Simulation summary

GW (G0W0@PBE) run on cubic O3SrTi (space group #221), +1% biaxial strain in the (001) plane finished: theoretical E_g (direct) = 3.511 eV [experiment: unstrained O3SrTi (cubic perovskite, Pm-3m): smallest direct gap = 3.75 eV]
HSE06 run on LaO4ScSr (space group #107) finished: theoretical E_g (direct) = 4.919 eV
GGA-PBE run on O9Pb3Ti2Zr (space group #99), +2% biaxial strain in the (001) plane finished: theoretical E_g (direct) = 1.703 eV
WC run on rutile TiO2 (space group P42/mnm), +3% biaxial strain in the (110) plane finished: theoretical E_g (direct) = 1.814 eV [experiment: unstrained TiO2 (rutile, P42/mnm): smallest direct gap = 3.2 eV]
MS2 run on cubic perovskite O3PbTi finished: theoretical E_g (direct) = 1.839 eV
HSE06@PBE run on tetragonal AgNbO3 finished: theoretical E_g (direct) = 2.813 eV [experiment: AgNbO3 (Pbcm): band gap = 2.8 eV (polycrystal, UV-vis absorption)]
LDA run on Na2Te (space group #194) finished: theoretical E_g (direct) = 0.776 eV
GGA-PBEsol run on AlInO6Zn3 (space group #160) finished: theoretical E_g (direct) = 0.290 eV
HSE06 run on In2GaScN4 (space group Pm), on the lattice of In2GaAlN4 finished: theoretical E_g (direct) = 2.273 eV
HSE06@PBE run on Au3S2TaTe2 (space group #35), -2.4% biaxial strain in the (010) plane finished: theoretical E_g (direct) = 1.857 eV
PBE0@PBE run on HfMoO6Pb (space group #216) finished: theoretical E_g (direct) = 3.738 eV
WC run on Al3AsIn5P7 (space group #8) finished: theoretical E_g (direct) = 1.151 eV